Calculated properties

Experiment gives In2Si2O7 (C2/m) a = 6.626, b = 8.604, c = 4.707 Å (single crystal, 300 K, single-crystal X-ray diffraction, on the paper's own axes) and a density of 5112 kg/m³. DFT (LDA) predicts that thortveitite-type indium pyrosilicate has a unit cell dimension a of 6.573 angstrom, a b lattice parameter of 8.577 angstrom, a c lattice constant of 4.701 angstrom, a ρ_calc of 5.105 g/cm³, an average nearest-neighbour interatomic distance of 1.714 angstrom and a β (conventional cell) of 102.5 deg. CHGNet 0.3.0 (machine-learned potential) predicts that the trigonal InAlNSb (11-20) surface (space group P3m1) (5.8 Å thick film) has a surface energy of 0.22 J m-2. DFT (r2SCAN) predicts that a (1 1 0) slab of cubic diamond (carbon) (6.3 Å slab, dangling bonds saturated with H) has an ionization energy of 3.35 eV. DFT-PBE gives rhombohedral Pb2HfTiO6 (space group R3m) a relative permittivity εr (electronic contribution, averaged over directions) of 6.678.